- FeCo3PtNi3 [R-3m]: r²SCAN N(E) within ~0.4 eV of EF 0.843 states/eV per atom, spin polarisation of the electronic states near the Fermi level -69.34 %, maximum local spin moment 3.147 μ_B
- orthorhombic V3Pd5 [Cmmm], Nb dopant on a vanadium site (Nb_V) (next to 8 Pd and 4 V), 1-in-12 replacement: GGA-PBEsol N(E) within ~0.4 eV of EF 1.086 states/eV per atom
- monoclinic Mg6ZnAl [C2/m], Sn dopant on a Zn site (Sn_Zn), 1-in-4 replacement: r²SCAN N(E) within ~0.4 eV of EF 0.356 states/eV per atom
- triclinic Y6SbP2Se3 [P-1], C dopant on a P site (C_P), 1-in-6 replacement: optB88-vdW N(E) within ~0.4 eV of EF 0.305 states/eV per atom
- α-FeSi2, Cu dopant on a Fe site (Cu_Fe), 1-in-8 replacement: GGA-PBEsol N(E) within ~0.4 eV of EF 0.400 states/eV per atom, spin polarisation of the electronic states near the Fermi level 8.01 %, total spin magnetic moment of the cell 0.781 μ_B, maximum local spin moment 0.147 μ_B
- monoclinic In7N3P3As [Cm], Si dopant on an In site (Si_In) (site 1 of 7), 14.3% Si substitution: GGA-PBEsol N(E) within ~0.4 eV of EF 0.175 states/eV per atom
- cubic Rh3Ni [Pm-3m], Pt dopant on a Ni site (Pt_Ni), 1-in-8 replacement: HSE06 N(E) within ~0.4 eV of EF 0.711 states/eV per atom, spin polarisation of the electronic states near the Fermi level -27.35 %, maximum local spin moment 1.273 μ_B
- monoclinic NiPt [P2/m]: r²SCAN N(E) within ~0.4 eV of EF 0.897 states/eV per atom, spin polarisation of the electronic states near the Fermi level -49.46 %, maximum local spin moment 0.974 μ_B [observed: Ni0.5Pt0.5 (alloy, Fm-3m): ordered moment 0.28 μB (for Ni, magnetic diffuse neutron scattering)]